Computed values

PBEsol predicts that MgCdSc4O8 [F-43m] (remark: without LO-TO splitting) has a highest-frequency Γ mode without LO–TO splitting of 644 cm-1.
rev-vdW-DF2 predicts that SbTaBi2I2 [No. 187] has a theoretical band gap of 0.00 eV.
PBEsol gives ordered Hf0.5Zr0.5N [No. 12] a DOS within ~0.2 eV of E_F of 0.315 states/eV per atom.
Experiment gives HfO2 (P21/c) a smallest direct gap of 5.61 eV (monoclinic, powder, 300 K, diffuse reflectance). PBE0@PBE predicts that baddeleyite-type HfO2 has a theoretical E_g (direct) of 6.707 eV.
PBEsol predicts that CaCO3 [No. 167] (under 5 GPa) has a lowest optical phonon frequency at Γ (imaginary shown as negative) of 57.88 cm-1.
MACE-MPA-0 (machine-learned potential) predicts that Ta3Mo2CrN6 [No. 156] has a lowest optical phonon frequency at Γ (imaginary shown as negative) of 58.62 cm-1.
PBE predicts that CoNiSi4 [No. 123] (uniaxially strained by +2% along [001]) has a unit-cell parameter a of 3.777 Å, a lattice constant c of 5.493 Å, a density of 4.873 g/cm3, a ⟨d_NN⟩ of 2.325 Å, a shortest Si nearest-neighbour distance of 2.320 Å and a longest Si bond length in the first coordination shell of 2.800 Å.
r2SCAN gives MnFeTi2O6 [R3] a volume of 10.5 Å3/atom.